DFT results

formula; symmetry; theory; remark; V/N [Å³ per atom]; experimental value
hexagonal yttrium indium oxide; #185; r²SCAN0; -; 13.8; volume 13.86 Å³/atom (diffraction)
orthorhombic Pb3Bi2S6; #63; r²SCAN0; it relaxed far from the starting structure; 26.1; volume 25.89 Å³/atom (diffraction)